1. zinc germanium arsenide (#160): r²SCAN density of states within about 0.2 eV of the Fermi level 0.127 states/eV per atom
2. LuPd2 (#139): PET-OMat-S (machine-learned potential) lowest optical phonon at the zone centre (negative if imaginary) 102.5 cm⁻¹
3. MoReTe4 (#187): LDA density of states within about 0.2 eV of the Fermi level 0.613 states/eV per atom
4. niobium arsenide (#194): PBE volume 18 Å³ per atom; vs experiment: NbAs (I41md): volume = 17.39 Å³/atom (diffraction)
5. CoPdGeSi (#6): PBE formation energy -0.4 eV per atom
6. MnRuGa2 (P4/mmm): PBEsol lattice constant a 2.988 Å, lattice constant c 5.907 Å, density 9.302 g/cm³, mean distance to the nearest neighbour 2.569 Å
7. W5Co (Cmmm), at 5 GPa: LDA density of states within about 0.2 eV of the Fermi level 0.967 states/eV per atom, spin polarisation near the Fermi level -17.13 %, largest spin moment on one atom 0.972 μB
8. B-tantalum pentoxide: PBE density 8.444 g/cm³, mean distance to the nearest neighbour 1.907 Å, lattice constant a 12.94 Å, lattice constant b 4.928 Å, lattice constant c 5.595 Å, β of the conventional cell 103.1 °; vs experiment: a = 12.785, b = 4.854, c = 5.528 Å (X-ray powder diffraction, on the paper's own axes); Ta2O5 (phase not stated): density = 8.2 g/cm³ (given as specific gravity)
9. 3R-CaSi2 (R-3m): PBEsol resistivity times mean free path, ρλ (in the basal plane) 39.11 10⁻¹⁶ Ω m², resistivity times mean free path, ρλ (along c) 35.10 10⁻¹⁶ Ω m²
10. ZrTaSe2Te2 (#8): PET-OMat-S (machine-learned potential) (remark: doubtful: it includes the strain energy of another functional's geometry) formation energy -0.8 eV per atom
11. Sn2GeSi3N8 (#6): PBE volume 13 Å³ per atom
12. Na6ZnGa2 (#166): PET-MAD-S 1.6 (machine-learned potential) (remark: without LO-TO splitting) highest zone-center phonon 245 cm⁻¹
13. indium(I) chloride (#63): MACE-MPA-0 (machine-learned potential) volume 32 Å³ per atom; vs experiment: InCl (P213): volume = 29.56 Å³/atom (diffraction)
14. GaSnTe2 (P4/mmm): LDA density of states within about 0.2 eV of the Fermi level 0.551 states/eV per atom, mean Fermi velocity 5.629 10⁵ m/s
15. Zn3SeTe2 (#119), uniaxial strain ε = +1.2% along [001]: PBEsol calculated band gap 1.0 eV
16. 10H-SiC (P3m1), +1.2% biaxial strain in the (0001) plane: LDA calculated smallest direct gap 3.067 eV; vs experiment: unstrained SiC (cubic, F-43m): smallest direct gap = 6.0 eV (300 K)